Simulation summary

PuOBr [#129]
functional: r²SCAN
calculated band gap: 0.50 eV

KMnCO3F [#188]
functional: r²SCAN+U
calculated band gap: 4.19 eV

TiCaGe2O7 [#5]
functional: r²SCAN
calculated band gap: 3.61 eV

SnRhCuS4 [#74]
functional: r²SCAN
calculated band gap: 0.85 eV

CrErO4 [#98]
functional: r²SCAN+U
remark: 4f levels left out
calculated band gap: 0.38 eV

RbCoF3 [Pm-3m]
functional: r²SCAN+U
calculated band gap: 3.91 eV

double perovskite Ti2FeCaO6
functional: r²SCAN+U
calculated band gap: 1.23 eV

AuYBaTe2Se [#63]
functional: r²SCAN+rVV10
calculated band gap: 0.97 eV

FeNi2Se4 [#12]
functional: r²SCAN
calculated band gap: 0.00 eV
experiment: band gap = 0 eV (metallic, no gap)

PdGdKO3 [#12]
functional: r²SCAN
calculated band gap: 0.99 eV

RhYBa3O6 [#167]
functional: r²SCAN
calculated band gap: 2.52 eV

NaAsS2 [#14]
functional: r²SCAN
calculated band gap: 1.55 eV
experiment: band gap = 2.23 eV

SrSeO4 [#14]
functional: r²SCAN
calculated band gap: 4.67 eV

RuPO4 [Cmcm]
functional: r²SCAN
calculated band gap: 0.63 eV